Calculated properties

GAM predicts that Ba8SbAs3 [Amm2] has a volume of 42.8 Å³/atom.

rMS-RPBEl gives LiCa2PO [P4/mmm, no. 123] a volume of 18.0 Å³/atom.

r2SCAN+D3(BJ) predicts that ZrPt2SSe5 [P3m1, no. 156] (under uniaxial strain of +1.5% in the [0001] direction) has a volume of 22.1 Å³/atom.

PET-MAD-S 1.6+D3(BJ) (machine-learned potential) gives Sc2Se3 [P21/m] a volume of 24.1 Å³/atom.

DFT (r2SCAN) predicts that CaMg5P4 [P-3m1, no. 164] has a volume of 20.5 Å³/atom.

DFT (PBEsol) gives LiSrAs [P4/nmm, no. 129] a volume of 22.9 Å³/atom. As measured, LiSrAs (Pnma) has a volume of 23.13 Å³/atom (295 K, diffraction).

DFT (PBEsol) gives InGa2AsSb2 [P3m1, no. 156] (-2.4% equibiaxial strain in (0001)) a volume of 27.6 Å³/atom.

PBE0-1/3+SOC predicts that CuAg3Ge2S4Te2 [P1] has a volume of 24.2 Å³/atom.